First-principles data

| crystal | symmetry | system | theory | remark | result | experiment |
|---|---|---|---|---|---|---|
| C49 HfGe2 | - | (010) in-plane biaxial strain of -4.5%, no out-of-plane cell relaxation | MACE-MPA-0 (machine-learned potential) | without LO-TO splitting | highest phonon wavenumber at q = 0 (without LO–TO splitting) 290 cm^-1 | - |
| GaAlB2P4 | Amm2 | biaxial ε_∥ = -1%, (001) plane | HSE06 | - | calculated E_g^dir 1.432 eV; strain energy per atom 2.308 meV/atom; average in-plane normal stress (+ tensile, − compressive) -2.385 GPa | - |
| CdAlGeN3 | P21 | - | SevenNet-l3i5 (machine-learned potential) | - | Debye temperature from elastic constants 527.5 K | - |
| NbAu | P21/m | - | AM05 | - | N(E) within ~0.2 eV of E_F 0.843 states/eV per atom; average v_F 4.847 10⁵ m/s | - |
| NaInSe2 | P-3m1 | biaxial ε_∥ = -1%, (0001) plane | GGA-PBEsol | - | min. optical phonon freq. at Γ (imag. as negative) 103.1 cm^-1 | - |
| CsBrF6 | R-3m | - | GGA-PBEsol | without LO-TO splitting | highest phonon wavenumber at q = 0 (without LO–TO splitting) 554 cm^-1 | CsBrF6 (R-3): highest zone-centre phonon 562 cm⁻¹ (powder, Raman) |
| MgZn3STe3 | R3m | on the lattice of CdZn3STe3 | HSE06 | - | calculated band gap 2.06 eV | - |
| InGa4As2Sb3 | R3m | uniaxially strained by +1.5% along [0001], zero transverse strain | r²SCAN | - | N(E) within ~0.2 eV of E_F 0.023 states/eV per atom; strain energy per atom 2.226 meV/atom; stress along the uniaxial loading direction (positive for tension) 1.706 GPa | - |
| RbZnBiF6 | P312 | - | r²SCAN | without LO-TO splitting | highest phonon wavenumber at q = 0 (without LO–TO splitting) 434 cm^-1 | - |
| La2H2Te2SeS | Pm | - | HSE06 | - | average volume per atom 27.2 Å3/atom | - |
| BaMgAu2Zn2 | C2/m | - | MACE-MPA-0 (machine-learned potential) | - | average volume per atom 23.1 Å3/atom | - |
| Cs2ZnCl4 | I4/mmm | - | r²SCAN | - | min. optical phonon freq. at Γ (imag. as negative) -39.90 cm^-1; mean high-frequency relative permittivity 2.832; orientationally averaged refractive index in the long-wavelength limit 1.683; birefringence Δn (n_e − n_o) -0.041 | Cs2ZnCl4 (Pnma): refractive index 1.59 (at 589 nm, middle principal value) |
| Zn6S2SeTe3 | P3m1 | - | GGA-PBEsol | - | formation energy from the elements -0.53 eV per atom | - |
| CaNiF6 | R-3 | +1.5% [1-100] uniaxial strain | LDA | - | strain energy per atom 0.220 meV/atom; stress along the uniaxial loading direction (positive for tension) 0.403 GPa | - |
| ZnHgSn2As4 | I-4 | - | MACE-MPA-0 (machine-learned potential) | - | isotropic aggregate V_S 1.698 km/s; Debye temperature from elastic constants 187.6 K | - |
| MgZn2WAs4 | I-42m | - | r²SCAN | - | min. optical phonon freq. at Γ (imag. as negative) 58.53 cm^-1 | - |
| WAs2 | C2/m | +1% [010] uniaxial strain | PET-OMat-S (machine-learned potential) | - | strain energy per atom 0.767 meV/atom; stress along the uniaxial loading direction (positive for tension) 1.354 GPa | - |
| CaIrB | P-6m2 | - | N12 | - | average volume per atom 16.3 Å3/atom | - |
| C3Si11 | R3m | - | GGA-PBEsol | - | formation energy from the elements 0.28 eV per atom | - |
| Cu2ZnIn2Se5 | Cm | - | HSE06 | - | calculated band gap 0.77 eV | - |
| Ta4Rh4Ga2BiSb | I-4 | - | PET-MAD-S 1.6 (machine-learned potential) | - | B_0 175 GPa | - |
| Tl2CaF4 | I4/mmm | - | r²SCAN | - | CBM effective mass 0.53 m_0 | - |
| ScNi5 | Cmmm | - | r²SCAN+SOC | - | N(E) within ~0.2 eV of E_F 0.833 states/eV per atom; largest single-site spin moment (m_max) 0.536 Bohr magnetons; magnitude of the largest atomic orbital magnetic moment 0.038 Bohr magnetons | - |
| AlInPBi | Pmm2 | - | r²SCAN | - | density 5.562 g/cm^3; mean NN distance 2.557 Å; a-axis lattice constant 4.252 Å; b 4.349 Å; cell parameter along the c axis 6.163 Å; mean P-site bond distance (CN = 4) 2.534 Å | - |
| RaPbTeO6 | P312 | - | r²SCAN | - | a-axis lattice constant 5.514 Å; cell parameter along the c axis 5.914 Å; density 7.004 g/cm^3; mean NN distance 2.064 Å | - |
| Ba3SrO8 | Immm | - | r²SCAN | doubtful: the cell and its end members may not have kept one structure | ΔH_mix relative to BaO2 (I4/mmm) and SrO2 (I4/mmm) 14.16 meV/atom | - |
| MgScHf | P3m1 | - | LDA | - | N(E) within ~0.2 eV of E_F 1.035 states/eV per atom; average v_F 1.897 10⁵ m/s | - |
| In2Ga3As5 | Imm2 | - | GGA-PBEsol | - | formation energy from the elements -0.25 eV per atom | - |
| Cs2TlCl3 | Immm | (001) in-plane biaxial strain of +1.5%, no out-of-plane cell relaxation | PET-OMAD-S+D3(BJ) (machine-learned potential) | - | strain energy per atom 2.049 meV/atom; average in-plane normal stress (+ tensile, − compressive) 0.599 GPa | - |
| ZnCdSn2O6 | R3 | - | GGA-PBEsol | - | formation energy from the elements -1.53 eV per atom | - |
| CuInSb | P3m1 | - | GGA-PBEsol | - | min. optical phonon freq. at Γ (imag. as negative) 96.25 cm^-1 | - |
| BaIrNiCu | R3m | - | HSE06 | - | B_0 84 GPa | - |